Formula & Space group & Theory & Result & expt. \\
\hline
Be$_3$Mo$_4$S$_{11}$ & P$\bar{6}$, No. 174 & r²SCAN+rVV10 & energy of formation -0.95 eV per atom & - \\
Th$_2$FeSb$_2$ & Pn$\bar{3}$m, No. 224 & r2SCAN meta-GGA & energy of formation -0.67 eV per atom & - \\
Mo2VCrO6 & R3 & r²SCAN+U+rVV10 & density 5.97 g/cm³ & - \\
S2F2 & C2 & r²SCAN+D4 & energy of formation -0.95 eV per atom & - \\
TiAuAl & F$\bar{4}$3m, No. 216 & HSE06 hybrid DFT & computed least direct gap 1.23 eV & - \\
Cs$_2$RhH$_5$ & Fmm2, No. 42 & r2SCAN meta-GGA & density 3.46 g/cm³; cohesive energy 2.55 eV/atom & - \\
GeAs & C2 & r²SCAN+D4 & computed band gap 0.00 eV & GeAs (monoclinic layered, C2/m): band gap 0.8 eV (single crystal, 77 K, scanning tunnelling spectroscopy) \\
Sr$_3$SbCl$_3$ & Pm$\bar{3}$m, No. 221 & HSEsol & computed band gap 2.30 eV & - \\
Li$_5$Fe$_3$O$_8$ & F222, No. 22 & r²SCAN+U & largest atomic moment 3.95 μB; magnetisation 0.25 T; lead of parallel spins over the best other order -13.6 meV per magnetic atom & - \\
Ni$_7$Te$_3$ & I4/mmm, No. 139 & r²SCAN+rVV10 & volume 14.4 Å³ per atom & - \\
LiTlO$_2$ & I4$_1$/amd, No. 141 & DFT (PBE) & energy of formation -1.08 eV per atom & - \\
Cs$_3$Ni$_2$F$_7$ & Cmmm, No. 65 & r²SCAN+U & computed least direct gap 4.72 eV & - \\
Ba$_2$CuO$_2$Br & R$\bar{3}$m, No. 166 & r²SCAN+rVV10 & computed band gap 2.49 eV & - \\
Ni$_2$Sc$_3$B$_2$N$_3$ & I4/mmm, No. 139 & r2SCAN meta-GGA & volume 10.3 Å³ per atom & - \\
Ba2NiCoO5 & I41md & r2SCAN meta-GGA & volume 15.7 Å³ per atom & - \\
ThN2 & C2/c & r2SCAN meta-GGA & net moment 0.00 μB per atom & - \\